DFT results

We ran SevenNet-l3i5 (machine-learned potential) on ordered GaP0.5As0.25Sb0.25 (P3m1, No. 156) and found that its volume is 23.5 Å³/atom.
We ran DFT (r2SCAN) on ordered Ba0.5Sr0.5PtSn3 (Amm2, No. 38) and found that its volume is 26.7 Å³/atom.
As measured, unstrained CuH (P63mc) has a volume of 8.36 Å³/atom (diffraction). We ran SevenNet-l3i5+D3(BJ) (machine-learned potential) on CuH (P63mc) (+1.2% biaxial strain in the (0001) plane) and found that its volume is 7.7 Å³/atom.
When MoCo2Ti (I4/mmm, No. 139) is calculated with DFT-PBEsol, the volume is 12.5 Å³/atom.
We ran MACE-MPA-0 (machine-learned potential) on In6N4PAs (P3m1) and found that its volume is 19.4 Å³/atom.
We ran SCAN+rVV10 on HfTi2C4 (Immm, No. 71) and found that its volume is 9.4 Å³/atom.
We ran SevenNet-l3i5 (machine-learned potential) on ZnIn2S2TeSe (P1, No. 1) and found that its volume is 28.5 Å³/atom.
In the lab, FePt3 (Pm-3m) shows a volume of 14.42 Å³/atom (diffraction). We ran MEAM (force field) on L12 FePt3 (Pm-3m) (remark: not the ground state) and found that its volume is 14.2 Å³/atom.
When WCu4 (R-3m, No. 166) is calculated with hybrid DFT (HSE06), the volume is 13.0 Å³/atom.
When AgNiIn2 (P3m1) is calculated with DFT-PBEsol, the volume is 18.6 Å³/atom.
We ran vdW-DF2 on Pb3CdSSe3 (P4mm, No. 99) (biaxially strained by -0.5% in the (001) plane) and found that its volume is 30.3 Å³/atom.
We ran r²SCAN+D3(BJ) on SbNO2F6 (Cmmm, No. 65) (remark: doubtful) and found that its volume is 12.9 Å³/atom.
We ran r²SCAN-L on NaLaZr2O6 (R3, No. 146) and found that its volume is 13.6 Å³/atom.
We ran DFT (r2SCAN) on ScTaPd6 (Amm2) and found that its volume is 15.5 Å³/atom.
When Pt2Al3 (P-3m1, No. 164) (uniaxial strain ε = -1% along [11-20]) is calculated with DFT-PBEsol, the volume is 15.8 Å³/atom.
We ran DFT-PBEsol on Co2AuSn4 (R-3m, No. 166) and found that its volume is 19.0 Å³/atom.